DFT results

According to HSE06@PBE, Cd3S2Se in Cm has a computed smallest direct gap of 1.787 eV. At the PET-OMAD-S (machine-learned potential) level, ordered Mo$_{0.5}$W$_{0.5}$O$_{3}$ in P4mm (remark: without LO-TO splitting) shows a highest zone-center phonon frequency of 997 cm⁻¹. At the PBE+D3(BJ) level, rock salt barium selenide (P = 0.5 GPa) shows a mean electron effective mass of 0.39 electron masses. According to PBE, OSV in Cmmm (P = 8 GPa) has a computed band gap of 0.0 eV. According to PBE, BInN$_{2}$ in I-42d has a volume of 10 Å³ per atom. According to PBEsol, Mn3WP2As2 in Pm (+2.4% biaxial strain in the (001) plane) has a density of states within about 0.2 eV of the Fermi level of 0.500 states/eV per atom, a spin polarisation near the Fermi level of -25.56 %, a largest spin moment on one atom of 2.048 μB, an energy relative to the unstrained cell of 12.56 meV/atom and a mean in-plane stress, positive in tension of 6.040 GPa. According to Stillinger-Weber (force field), ordered HgS$_{0.5}$Se$_{0.5}$ in Cm (remark: without LO-TO splitting) has a highest zone-center phonon frequency of 339 cm⁻¹. According to r2SCAN+rVV10, TaPtSe2Te2 in P2/m has a density of states within about 0.2 eV of the Fermi level of 0.607 states/eV per atom. At the PBEsol level, CoTi in P-6m2 shows a density of states within about 0.2 eV of the Fermi level of 1.353 states/eV per atom and a mean Fermi velocity of 2.230 10⁵ m/s. According to GFN1-xTB (tight binding), cubic gallium nitride ((001) in-plane biaxial strain of +1.5%, no out-of-plane cell relaxation) has an energy relative to the unstrained cell of 3.869 meV/atom and a mean in-plane stress, positive in tension of 3.090 GPa. According to PET-OMat-S (machine-learned potential), ZnSnN$_{2}$ (zinc tin nitride) in R3m has a volume of 14 Å³ per atom. According to GFN1-xTB (tight binding), B$_{3}$GaP$_{4}$ in P-43m has a Vickers hardness (empirical estimate) of 11.88 GPa, a longitudinal speed of sound in a polycrystal of 8.443 km/s, a transverse speed of sound in a polycrystal of 4.952 km/s and an elastic Debye temperature of 668.4 K. Experiment gives unstrained BaTiO3 (Pm-3m) a volume of 12.87 Å³/atom (diffraction). According to rigid-ion Morse (force field), cubic perovskite BTO (ε$_{biax}$ = +3% in the (110) plane) has a volume of 13 Å³ per atom. According to r2SCAN+D3(BJ)-ATM, K$_{3}$O$_{8}$Ta in I-42m (ε$_{biax}$ = +1.5% in the (001) plane) has a mean electron effective mass of 1.48 electron masses. According to GFN1-xTB (tight binding), anti-CdI2-type dititanium oxide has a volume of 13 Å³ per atom. At the PBE level, CGaGeTa in R3m shows a density of 8.026 g/cm³, a mean distance to the nearest neighbour of 2.162 Å, a lattice constant a of 3.363 Å, a lattice constant c of 21.25 Å and a mean distance from the Ta site to its 3 nearest neighbours of 2.091 Å. At the PBE level, ErHf$_{4}$Mn$_{5}$Sn$_{5}$ in R3m shows a formation energy of 0.0 eV per atom. At the SevenNet-l3i5 (machine-learned potential) level, Al$_{3}$Cu$_{2}$Ni in Fmm2 (remark: doubtful: it relaxed to a cell whose proportions differ from the given one's by over 8%; without LO-TO splitting) shows a highest zone-center phonon frequency of 383 cm⁻¹. According to PBE, CaFeMnP$_{2}$ in I-4m2 (ε$_{biax}$ = +2% in the (001) plane) has a volume of 15 Å³ per atom. According to r2SCAN+rVV10, LaLiO$_{4}$V in P4/nmm ((100)-layered antiferromagnetic order) (remark: doubtful: so small a gap may close between the k-points) has a computed band gap of 0.1 eV. Measurements on unstrained Cd0.5Zn0.5Se (alloy, F-43m) find a band gap of 2.1 eV (experimental value quoted from Adachi's 2009 compilation). According to HSE06@PBE, ordered Cd$_{0.5}$Zn$_{0.5}$Se in Cm ((001) in-plane biaxial strain of -2.4%, no out-of-plane cell relaxation) has a computed band gap of 1.9 eV. At the PBE level, Al$_{5}$BP$_{6}$ in Cm shows a mean electron effective mass of 0.40 electron masses. At the PBE level, In$_{2}$NP in R3m (constrained to the In$_{2}$NAs lattice) shows a computed band gap of 0.0 eV. According to PBEsol, ordered Sn$_{0.5}$Ge$_{0.5}$Te in Pm has a volume of 29 Å³ per atom.